| formula | symmetry | system | theory | remark | result | measured |
|---|---|---|---|---|---|---|
| Ga8P3As5 | P2 | -0.75% uniaxial strain along [100] | r2SCAN | - | atomic volume 21.7 Å³/atom | - |
| Bi$_{2}$Te | P4/nmm, #129 | in the Sb$_{2}$Te lattice | r2SCAN+D3(BJ) | - | calculated VBM–CBM gap 0.00 eV | - |
| Ga$_{2}$AlBN$_{4}$ | P3m1, #156 | at 8 gigapascals | PBEsol | - | relative volume variation -3.417 % | - |
| CrNBr | Cmmm, #65 | at 6 gigapascals | PBEsol | - | mean density of states in a window of roughly ±0.2 eV centred on E$_{F}$ 0.476 states/eV per atom; spin polarisation of the electronic states near the Fermi level 70.74 %; largest local spin magnetic moment μ$_{spin}$ 2.286 μ_B | - |
| LiNbO3-type InFeO$_{3}$ | R3c, #161 | (11$\bar{2}$0) plane strained biaxially by +2%, remaining dimensions unchanged | r2SCAN | not the ground state | ⟨d$_{NN}$⟩ 1.986 Å; shortest O nearest-neighbour distance 1.941 Å; longest center-to-vertex distance in the O coordination polyhedron 2.289 Å | - |
| In2AlAs3 | P3m1 | -3% uniaxial strain along [1-100], other dimensions held | PBEsol | - | E$_{strain}$ 8.715 meV/atom; longitudinal stress in uniaxial tension (+) or compression (−) -3.395 GPa | - |
| GaBN$_{2}$ | P$\bar{6}$m2, #187 | - | rev-vdW-DF2 | - | isotropic shear modulus μ (Hill approximation) 30.74 GPa; Hill Young's modulus E$_{H}$ 83.84 GPa; elastic stiffness constant C$_{11}$ 414.6 GPa; elastic stiffness constant C$_{12}$ 352.2 GPa; elastic stiffness constant C$_{13}$ 10.34 GPa | - |
| GaBP$_{2}$ | P3m1, #156 | (0001)-plane biaxial strain: +1.6% | PBE+D3(BJ) | - | directionally averaged hole effective mass (harmonic mean) 0.321 mₑ; E$_{strain}$ 5.681 meV/atom; average in-plane normal stress (+ tensile, − compressive) 3.660 GPa | - |
| Pt$_{2}$GeSi | Pmc2$_{1}$, #26 | -1.5% [010] uniaxial strain | PBE | - | mean density of states in a window of roughly ±0.2 eV centred on E$_{F}$ 0.243 states/eV per atom; E$_{strain}$ 1.637 meV/atom; longitudinal stress in uniaxial tension (+) or compression (−) -2.163 GPa | - |
| LiAgMn2F6 | P21/m | - | PBE+U | - | largest local spin magnetic moment μ$_{spin}$ 4.670 μ_B | - |
| GaAlAsP | Pm, #6 | -4.5% [010] uniaxial strain | PBEsol | - | atomic volume 21.0 Å³/atom | - |
| CGe$_{4}$Si$_{7}$ | Cm, #8 | - | PBEsol | - | bulk modulus K 92 GPa | - |
| ScSbSeTe2 | - | sheet, +1% uniaxial strain along a shortest lattice vector, other dimensions held | PBE | doubtful: the k-points may have missed a band edge, or a crossing of bands | ionization potential 5.82 eV | - |
| InGaNAs | R3m | - | HSE03 | - | calculated VBM–CBM gap 0.00 eV | - |
| Sm$_{4}$Mn$_{3}$Sb$_{8}$ | I$\bar{4}$2m, #121 | - | PBE | - | unit-cell edge length a 6.148 Å; cell parameter along the c axis 20.60 Å | - |
| YGaAlN3 | Imm2 | - | PET-MAD-S 1.6 (machine-learned potential) | - | atomic volume 10.9 Å³/atom | - |
| Sr$_{2}$BiTaO$_{6}$ | P4/mmm, #123 | - | PBE | - | unit-cell edge length a 4.275 Å; cell parameter along the c axis 8.559 Å; mass density 7.020 g/cm3; ⟨d$_{NN}$⟩ 2.246 Å | - |
| BiAsO4 | I-4 | - | MACE-MPA-0 (machine-learned potential) | doubtful: the cell is unstable against strain in DFT | elastic stiffness constant C$_{11}$ 1.25 GPa; elastic stiffness constant C$_{12}$ 19.17 GPa; elastic stiffness constant C$_{13}$ 7.66 GPa; elastic stiffness constant C$_{33}$ 8.07 GPa; elastic stiffness constant C$_{44}$ -6.67 GPa | - |
| Hf$_{3}$Zr | Pmm2, #25 | - | PBE | - | mean density of states in a window of roughly ±0.2 eV centred on E$_{F}$ 0.812 states/eV per atom; average Fermi velocity 3.325 10⁵ m/s | - |
| Mg$_{5}$CuO$_{6}$ | C2/m, #12 | - | PBE | - | heat of formation -2.32 eV atom⁻¹ | - |
| Y$_{3}$NiAlS$_{7}$ | P6$_{3}$, #173 | (0001)-plane biaxial strain: +1% | PBE | - | average in-plane normal stress (+ tensile, − compressive) 0.982 GPa | - |
| Mn$_{3}$Ag$_{2}$Cu$_{5}$ | P4/mmm, #123 | - | rSCAN | - | magnetization M 1.17 μ_B/atom | - |
| 2H-stannic sulfide | P$\bar{3}$m1, #164 | (0001)-plane biaxial strain: -2.4% | HSE06@PBE | - | calculated VBM–CBM gap 2.13 eV | unstrained SnS2 (P-3m1): band gap = 2.28 eV (single crystal, XPS and inverse photoemission) |
| MgGeO$_{2}$ | P4mm, #99 | - | PBE+D3(BJ) | - | directionally averaged hole effective mass (harmonic mean) 1.367 mₑ | - |